Simulation summary

Calculations on Al3P2As (C222) (at 4.5 GPa) with HSE06 yield a calculated band gap of 1.94 eV.
Calculations on BiSAt (P21/m, No. 11) with HSE03 yield a volume of 39.7 Å³/atom.
With BEEF-vdW, we obtain for Au2Hg2Sc2TeS5 (P1, No. 1) a hole mass (harmonic mean over directions) of 1.459 m_e.
With r²SCAN, we obtain for Ca2IrCuN2 (Pmmm, No. 47) a formation energy of -0.70 eV/atom.
Calculations on AlInGa2As3Sb (Amm2, No. 38) ((001)-plane biaxial strain: +3%) with r²SCAN yield a lowest optical phonon at the zone centre (negative if imaginary) of 39.15 cm⁻¹.
Calculations on CuY3N (Pm-3m, No. 221) with r²SCAN (remark: without LO-TO splitting) yield a highest zone-center phonon frequency of 375 cm-1.
With PBEsol, we obtain for Sc2CaSnO6 (R3, No. 146) a formation energy of -2.95 eV/atom.
With LDA (VWN), we obtain for Y2PtP (Amm2, No. 38) (using the Ca2PtP cell parameters) a calculated band gap of 0.00 eV.
With HSE06, we obtain for Cu2MnSnTeSe3 (Cm, No. 8) a volume of 25.5 Å³/atom.
With PET-OMAD-S (machine-learned potential), we obtain for scandium digermanide (Cmcm, No. 63) (ε = +3.6% along [001], all other strain components zero) an energy relative to the unstrained cell of 11.08 meV/atom and a uniaxial stress, positive in tension of 5.399 GPa.
Calculations on Cd4ZnS4Te (Imm2, No. 44) with PBEsol yield a calculated band gap of 0.38 eV.
Calculations on IrRhPt10 (C2/m) (+4.5% biaxial strain in the (001) plane, other dimensions held) with r2SCAN+SOC yield a density of states within about 0.4 eV of the Fermi level of 1.529 states/eV per atom.
Calculations on BaNiZn (P63/mmc, No. 194) with r²SCAN yield a lattice constant a of 4.272 Å, a lattice constant c of 9.351 Å, a density of 5.874 g/cm³ and a mean distance to the nearest neighbour of 2.777 Å.
With r²SCAN, we obtain for CaPtPb2O6 (Cmmm, No. 65) (under uniaxial strain of +3% in the [100] direction) a lattice constant a of 7.793 Å, a lattice constant b of 10.58 Å, a lattice constant c of 3.462 Å, a density of 8.677 g/cm³, a mean distance to the nearest neighbour of 2.117 Å and a shortest distance from Pt to its first shell of neighbours of 1.999 Å.
With PBEsol+SOC, we obtain for MoCo (Pmma, No. 51) a calculated band gap of 0.00 eV.
Calculations on CsCl-type PdCu ((111)-plane biaxial strain: -1%) with TM yield a volume of 12.9 Å³/atom. When unstrained PdCu (Pm-3m) is measured, the volume is 13.34 Å³/atom (diffraction).